Calculated properties

Task: estimate the r2SCAN+rVV10 result for ordered Sn0.25Ge0.75 in P3m1.
Answer: volume 26 Å³ per atom

Task: estimate the PBEsol result for Ni7PdCoFe3 in Pmm2 (+0.75% isotropic strain within the (001) plane).
Answer: volume 11 Å³ per atom

Q: What does PBE give for Mo2Mn4Fe11C5 in C2/m?
A: The volume is 10 Å³ per atom.

Q: What does PET-OMAD-S (machine-learned potential) give for Pd5Hg in P3m1?
A: The volume is 15 Å³ per atom.

Task: estimate the PET-OMAD-S (machine-learned potential) result for Ga2InYO6 in Cm (uniaxially strained by -2.4% along [100]).
Answer: volume 12 Å³ per atom

Q: What does LDA give for MoNbN2 in P63/mmc?
A: The volume is 10 Å³ per atom.

Q: What does PBE give for InAg2SbO5 in P4mm?
A: The volume is 15 Å³ per atom.

Task: estimate the rigid-ion Morse (force field) result for rutile GeO2 in P42/mnm (+1.5% biaxial strain in the (001) plane).
Answer: volume 10 Å³ per atom
As measured, unstrained GeO2 (P42/mnm) has a volume of 9.23 Å³/atom (diffraction).